{"compound": "PdMgO3", "space_group": "R-3", "method": "TPSS", "remark": "doubtful: it includes the strain energy of another functional's geometry", "E_f [eV atom⁻¹]": -1.4}
{"compound": "antifluorite magnesium silicide", "system": "3 GPa", "method": "r²SCAN", "remark": "without LO-TO splitting", "highest phonon wavenumber at q = 0 (without LO–TO splitting) [cm⁻¹]": 311, "measured": "Mg2Si (Fm-3m) at ambient pressure: highest zone-centre phonon = 266.9 cm⁻¹ (300 K, infrared-active TO mode)"}
{"compound": "B6O", "space_group": "R-3m", "system": "at 6 GPa", "method": "PBEsol+D3(BJ)", "cell volume per atom [Å3/atom]": 7, "measured": "B6O (R-3m) at ambient pressure: volume = 7.37 Å³/atom (diffraction)"}
{"compound": "Al6PAs3Sb2", "space_group": "P-4m2", "method": "GGA-PBEsol", "polycrystalline shear wave velocity [km/s]": 3.095, "θD from the mean sound velocity [K]": 353.7}
{"compound": "L12 SnPt3", "space_group": "Pm-3m", "system": "-0.5% (111) biaxial strain", "method": "r²SCAN", "density of states within about 0.2 eV of the Fermi energy [states/eV per atom]": 0.290, "mean Fermi velocity ⟨vF⟩ [10⁵ m/s]": 3.225, "ΔE vs. the undeformed cell [meV/atom]": 0.842, "half-trace of the in-plane stress tensor (compression negative) [GPa]": -1.677}
{"compound": "Zn5Mg3S5Se3", "space_group": "P3m1", "method": "LDA", "cell volume per atom [Å3/atom]": 21}
{"compound": "CoRh2Hf", "space_group": "P4/mmm", "method": "PBEsol+SOC", "magnetization M [μB/atom]": 0.5}
{"compound": "TaBiSrBaO6", "space_group": "Cm", "method": "GGA-PBEsol", "remark": "without LO-TO splitting", "highest phonon wavenumber at q = 0 (without LO–TO splitting) [cm⁻¹]": 752}
{"compound": "AgYCaTe3", "space_group": "Cmcm", "method": "GGA-PBEsol", "CBM effective mass [m0]": 0.58}
{"compound": "Al2Co5", "space_group": "R-3m", "method": "r²SCAN", "remark": "doubtful", "lowest zone-center optical phonon frequency (negative if imaginary) [cm⁻¹]": 152.5}
{"compound": "TaTlCsSI5", "space_group": "Imm2", "method": "LDA", "E_f [eV atom⁻¹]": -1.1}
{"compound": "SnPt2ZnSr", "space_group": "I-4m2", "method": "GGA-PBEsol", "elastic stiffness coefficient c33 [GPa]": 154.8, "elastic stiffness coefficient c44 [GPa]": 29.60, "orientationally averaged unscreened plasma frequency [eV]": 5.634, "in-plane Drude plasma frequency [eV]": 5.936, "bare c-axis plasma frequency ωp,c [eV]": 4.975, "(ρλ)_avg over directions [10⁻¹⁶ Ω m²]": 12.04}